DFT results

Compound, Symmetry, Case, Method, Remark, Result, observed
trigonal MoO₉TeW, "P3m1, #156", -, DFT-PBE, -, volume per atom 13.9 Å3/atom, -
α-Bi₂O₃, -, "(010) biaxial strain, ε∥ = +3%, ε⊥ = 0", DFT-PBEsol, -, harmonic mean of the directional hole effective masses 1.251 mₑ; strain energy 14.23 meV per atom; ⟨σ∥⟩ (tension positive) 4.641 GPa, -
tetragonal Ag₂FeNaO₃, "P4₂/mnm, #136", -, DFT (r2SCAN), -, maximum local spin moment 2.810 μ_B, -
tetragonal Li₄O₄Re, "I4/m, #87", -, revTPSS, -, N(E) within ~0.2 eV of EF 0.178 states/eV per atom; near-EF spin polarization 20.09 %; maximum local spin moment 0.182 μ_B, -
orthorhombic ordered Sc₀.₆₂₅In₀.₃₇₅N, "Pmm2, #25", +2.4% [010] uniaxial strain, PW91, -, electron band mass 0.32 mₑ, -
hexagonal CSi₃Ti₅, "P6₃/mcm, #193", "(0001) biaxial strain, ε = +1.5%", CHGNet 0.3.0 (machine-learned potential), -, strain energy 4.539 meV per atom; ⟨σ∥⟩ (tension positive) 3.322 GPa, -
zinc-blende CdO, -, "(001) biaxial strain, ε = -0.75%", DFT-PBEsol, -, strain energy 0.205 meV per atom; ⟨σ∥⟩ (tension positive) -0.270 GPa, -
trigonal C₃HfMoTa, "P3m1, #156", "+4.5% shear, axes [11̄00] and [112̄0]", DFT (r2SCAN), -, mean NN distance 2.197 Å; min. Hf–1NN distance 2.234 Å; distance from Hf to its farthest first-shell neighbor 2.329 Å, -
hexagonal Ga₂LaPt₃, "P6/mmm, #191", -, WC, -, volume per atom 18.2 Å3/atom, -
wurtzite SeZn, -, -, DFT-PBEsol, -, calculated band gap Eg 1.29 eV, "band gap = 2.8 eV (wurtzite, 0 K, direct)"
cubic MoN, "F4̄3m, #216", -, DFT (r2SCAN), doubtful: it includes the strain energy of another functional's geometry, total-energy difference E − E_P63mc 374.9 meV per atom, -
ScIn2BN4, C2/m, -, DFT (LDA), doubtful, harmonic mean of the directional hole effective masses 0.670 mₑ, -
orthorhombic Co₂HfO₈W, "Amm2, #38", -, r2SCAN+rVV10, not the ground state, maximum local spin moment 2.799 μ_B, -
Co2Ni2SiGe, Pm, -, DFT (r2SCAN), -, net magnetic moment μ 0.38 μB/atom, -
chalcostibite CuS₂Sb, -, "(001) biaxial strain, ε = +1.6%", DFT-PBE, -, volume per atom 21.7 Å3/atom, unstrained CuS2Sb (Pnma): volume = 20.70 Å³/atom (diffraction)
tetragonal Co₃Mn, "P4/mmm, #123", -, PET-OMat-S (machine-learned potential), -, VRH shear modulus G 74.17 GPa; Young's modulus (Voigt–Reuss–Hill average) 190.7 GPa; C11 194.6 GPa; C12 128.5 GPa; C13 125.0 GPa; C33 189.6 GPa, -